Calculated properties

- La5Pb3O in I4/mcm: r2SCAN net magnetic moment μ 0.11 Bohr magnetons per atom
- TeSe4 in Cc: HSE06 calculated minimum vertical gap between the valence and conduction bands 1.33 eV; vs experiment: Te0.2Se0.8 (alloy, P3121): band gap 1.53 eV (film, transmittance and reflectance)
- 1T-vanadium(II) chloride: r2SCAN+rVV10 layer exfoliation energy 14.1 meV/Å^2
- RaHfN2 in R-3m, no. 166: r2SCAN+rVV10 volumetric mass density 11.09 g/cm3, formation energy ΔE_cp relative to the most competing phases 278 meV atom⁻¹, atomization energy per atom 5.74 eV/atom
- Ag2Mg3Te4 in P-43m, no. 215: r2SCAN+rVV10 E_f -0.66 eV/atom
- Mg21Ta10N30 in Cm: r2SCAN volumetric mass density 7.13 g/cm3, formation energy ΔE_cp relative to the most competing phases 90 meV atom⁻¹, atomization energy per atom 5.46 eV/atom, total density of states (TDOS) at E_F 0.12 per eV per atom
- BaPdPt2 in C2/m, no. 12, neutral palladium monovacancy (VPd), Pd-rich growth conditions: r2SCAN E_form 0.99 eV
- PdPt3Sn4 in P-3m1, (10-12) surface: r2SCAN vacuum work function 4.62 eV
- RaZn2As2 in I4/mmm, no. 139: HSE06 calculated minimum vertical gap between the valence and conduction bands 0.95 eV, calculated E_g (with SOC) 0.32 eV
- Ag10GaAl5F28 in P-1: r2SCAN+rVV10 V/N 12.3 Å^3/atom
- Sc24Mg8B32F3 in P3m1: r2SCAN E_f -0.88 eV/atom
- K8Mg7InOF23 (100) surface in P4mm, no. 99, another cut of the same face: r2SCAN+rVV10 surface energy σ 0.70 J/m^2
- Zr5TaC6 in C2/m: r2SCAN shear modulus G 190 GPa, Young's modulus 454 GPa
- SrCu2O2 in I41/amd: r2SCAN energy separation between the highest and second-highest valence bands at the VBM k-point 0.00 eV
- AlB2-type ScB2 in P6/mmm: r2SCAN E_f -0.90 eV/atom; vs experiment: formation enthalpy -307 kJ/mol (298 K, solute-solvent drop calorimetry)
- KBaVO4 in Pnma, no. 62: PBE0 calculated bandgap 6.54 eV